crystal & space group & case & theory & volume [Å³/atom] & experiment \\
\hline
TaWS$_{4}$ & Pm, #6 & - & r²SCAN+rVV10 & 18.7 & - \\
PbAl30SiN32 & P-43m & no spin & r2SCAN meta-GGA & 10.7 & - \\
ordered Bi$_{2}$Te$_{2.5}$S$_{0.5}$ & R-3m, #166 & - & r2SCAN meta-GGA & 34.8 & - \\
Cs$_{2}$K$_{2}$TeO$_{5}$ & P4$_{2}$/mnm, #136 & - & r²SCANh & 20.1 & volume = 20.13 Å³/atom (diffraction) \\
Na$_{2}$AsS$_{3}$ & P2$_{1}$/c, #14 & - & HSE06 hybrid DFT & 26.3 & - \\
K$_{2}$VS$_{2}$F & P-3m1, #164 & - & r2SCAN meta-GGA & 20.1 & - \\
Ti$_{4}$NbO$_{8}$ & Cm, #8 & - & r²SCAN+U+rVV10 & 11.5 & - \\
Mn$_{16}$O$_{31}$S & Fmm2, #42 & - & r²SCAN+U & 9.5 & - \\
Co2NdAs2 & I4/mmm, no. 139 & - & r2SCAN meta-GGA & 16.5 & - \\
MgHg4In2Te8 & I-4m2 & - & r²SCAN+rVV10 & 34.6 & - \\
MoCr$_{47}$C$_{48}$ & P-62m, #189 & - & DFT (PBEsol) & 8.1 & - \\
YMg10Ag2 & Fmmm & - & r2SCAN meta-GGA & 21.9 & - \\